crystal & space group & system & functional & V/N [A^3/atom] & measured \\
\hline
Mo₃Nb₂ & R3̄m, No. 166 & - & PET-OMat-S (machine-learned potential) & 16.7 & - \\
Au₂S & Pn3̄m, No. 224 & at 4 GPa & r2SCAN & 23.4 & Au2S (Pn-3m) at ambient pressure: volume 21.09 Å³/atom (diffraction) \\
Mo₂TaCN₂ & P3m1, No. 156 & - & PET-MAD-S 1.6 (machine-learned potential) & 10.5 & - \\
Ge₂SiC & P4̄m2, No. 115 & - & PBEsol & 16.3 & - \\
C15 Rh₂La & Fd3̄m, No. 227 & - & PBEsol & 18.1 & volume 18.49 Å³/atom (diffraction) \\
Al₂InP₂As & I4̄m2, No. 119 & -3% biaxial strain in the (001) plane & GFN1-xTB (tight binding) & 22.4 & - \\
TaGe & P6₃/mmc, No. 194 & - & LDA & 21.0 & - \\
TiHfCP & P4/mmm & - & PBEsol & 14.0 & - \\
half-Heusler InLiGe & - & - & LDA & 20.0 & - \\
3C-SiC & F4̄3m, No. 216 & at 10 GPa & PET-MAD-S 1.6+D3(BJ) (machine-learned potential) & 9.8 & SiC (F-43m) at ambient pressure: volume 10.35 Å³/atom (diffraction) \\
rock-salt KH & - & - & PBE & 23.1 & volume 23.15 Å³/atom (diffraction) \\
WTa & Pm3̄m, No. 221 & - & PBEsol & 16.5 & - \\
CdSe & Fm-3m & - & AM05 & 22.5 & CdSe (P63mc): volume 28.05 Å³/atom (diffraction) \\
ZrLi₂N₂ & P3̄m1, No. 164 & +1% uniaxial strain along [11-20] & PBEsol & 10.0 & - \\
MoP & P6̄m2, No. 187 & - & vdW-DF-C09 & 14.3 & volume 14.35 Å³/atom (diffraction) \\
AlB₂N₂P & P3m1, No. 156 & - & LDA & 9.3 & - \\